DFT results

DFT-PBEsol run on half-Heusler YNiBi finished: length of lattice vector a = 6.390 angstrom, calculated density = 9.076 g/cc, mean nearest-neighbor separation = 2.767 angstrom [lab value: a = 6.41 Å (half-Heusler (MgAgAs type), single crystal, X-ray diffraction)]
DFT-r2SCAN run on monoclinic YLuTa2O8 [C2, No. 5], uniaxially strained by +3% along [010] finished: length of lattice vector a = 6.932 angstrom, lattice parameter b = 11.24 angstrom, c-axis length = 5.019 angstrom, calculated density = 8.463 g/cc, mean nearest-neighbor separation = 1.960 angstrom, shortest center-to-vertex distance in the Ta coordination polyhedron = 1.868 angstrom
DFT-r2SCAN run on tetragonal Y2Pd2Pb [P4/mbm, No. 127], uniaxially strained by +1% along [001] finished: length of lattice vector a = 7.761 angstrom, c-axis length = 3.751 angstrom, calculated density = 8.787 g/cc, mean nearest-neighbor separation = 2.871 angstrom, shortest center-to-vertex distance in the Pd coordination polyhedron = 2.744 angstrom, longest center-to-vertex distance in the Pd coordination polyhedron = 3.068 angstrom [lab value: unstrained Y2Pd2Pb (P4/mbm): a = 7.726, c = 3.678 Å (diffraction)]
DFT-PBEsol run on rhombohedral CdZnSSe [R3m, No. 160], -1% isotropic strain within the (0001) plane finished: length of lattice vector a = 3.975 angstrom, c-axis length = 20.27 angstrom, calculated density = 5.185 g/cc, mean nearest-neighbor separation = 2.428 angstrom, shortest center-to-vertex distance in the Zn coordination polyhedron = 2.392 angstrom, longest center-to-vertex distance in the Zn coordination polyhedron = 2.428 angstrom
DFT-r2SCAN run on trigonal ordered Si0.5Ge0.25Sn0.25 [P3m1, No. 156], -1.5% isotropic strain within the (0001) plane finished: length of lattice vector a = 3.969 angstrom, c-axis length = 13.73 angstrom, calculated density = 4.387 g/cc, mean nearest-neighbor separation = 2.446 angstrom, shortest center-to-vertex distance in the Sn coordination polyhedron = 2.581 angstrom, longest center-to-vertex distance in the Sn coordination polyhedron = 2.717 angstrom
PBE+D3(BJ) run on tetragonal Rb5PI2 [P4/mmm, No. 123], at 0.5 gigapascals finished: length of lattice vector a = 5.948 angstrom, c-axis length = 11.69 angstrom, calculated density = 2.859 g/cc, mean nearest-neighbor separation = 3.496 angstrom, shortest center-to-vertex distance in the P coordination polyhedron = 3.687 angstrom, longest center-to-vertex distance in the P coordination polyhedron = 3.687 angstrom
DFT-PBEsol run on SiGe7 [P-43m], +1.6% biaxial strain in the (111) plane finished: length of lattice vector a = 5.699 angstrom, calculated density = 4.816 g/cc, mean nearest-neighbor separation = 2.446 angstrom, shortest center-to-vertex distance in the Ge coordination polyhedron = 2.423 angstrom, longest center-to-vertex distance in the Ge coordination polyhedron = 2.483 angstrom, relative change in the (111) interplanar spacing = -0.732 %
DFT-PBEsol run on monoclinic ordered Ge0.5Si2.5N4 [Pm, No. 6], +2.25% isotropic strain within the (001) plane finished: length of lattice vector a = 7.851 angstrom, lattice parameter b = 3.005 angstrom, c-axis length = 7.647 angstrom, calculated density = 3.483 g/cc, mean nearest-neighbor separation = 1.751 angstrom, shortest center-to-vertex distance in the N coordination polyhedron = 1.722 angstrom